Computed values

## CLa2RhZn (P4/mmm)
r2SCAN+D3(BJ)+SOC results
volume: 21.9 Å³ per atom

## CsO8RbSrTe2 (R3m)
r²SCAN results
volume: 18.8 Å³ per atom

## Cu3Mo2NiTi6 (I4mm)
r²SCAN results
volume: 14.6 Å³ per atom

## BaMgPd2Zn2 (P-3m1), +0.5% biaxial strain in the (11-20) plane
WC results
volume: 21.0 Å³ per atom

## I4Li2Mg (C2/m)
r²SCAN results
volume: 33.5 Å³ per atom

## B4Co2Ta (Immm)
BEEF-vdW results
volume: 8.5 Å³ per atom

## Pt3SiSn2Ti3 (P3m1)
r²SCAN results
volume: 18.8 Å³ per atom

## Ba2AuP (Fm-3m)
r²SCAN results
volume: 30.5 Å³ per atom

## Al2Se5 (C2/m)
DFT-LDA results
volume: 23.6 Å³ per atom

## Hf3Cu2 (I4/mmm), at 4 GPa
GGA-PBEsol results
volume: 16.8 Å³ per atom

## MgAg2Te2 (P-3m1)
DFT-LDA results
volume: 23.6 Å³ per atom

## CsNO3 (R32)
r²SCAN results
volume: 23.3 Å³ per atom
measured: CsNO3 (P31): volume = 17.70 Å³/atom (diffraction)

## Cu4MgTa (F-43m)
r²SCAN results
volume: 13.5 Å³ per atom

## Pd3Se2 (R32), at 5 GPa
r²SCAN results
volume: 18.1 Å³ per atom

## BaK2MoO8W (R3m)
r²SCAN results
volume: 17.2 Å³ per atom

## InAuNiSn (P3m1)
HSE results
volume: 19.6 Å³ per atom

## CMgTa3 (Pm-3m)
r²SCAN results
volume: 16.1 Å³ per atom

## CsOsF6 (R-3m)
r²SCAN results
volume: 18.6 Å³ per atom

## LaPtSn (P-6m2)
HSEsol results
volume: 24.0 Å³ per atom
measured: LaPtSn (Pnma): volume = 23.63 Å³/atom (diffraction)

## HNaSe (R-3m)
PBEsol+D3 results
volume: 18.1 Å³ per atom

## CaS2 (Cmcm)
WC results
volume: 23.4 Å³ per atom

## HfPt6Si4 (P-6m2)
optB88-vdW results
volume: 15.7 Å³ per atom

## AuLaY4 (P4/mmm)
optB86b-vdW results
volume: 29.2 Å³ per atom

## LaNPt (P4_2/mmc)
GGA-PBEsol results
volume: 17.8 Å³ per atom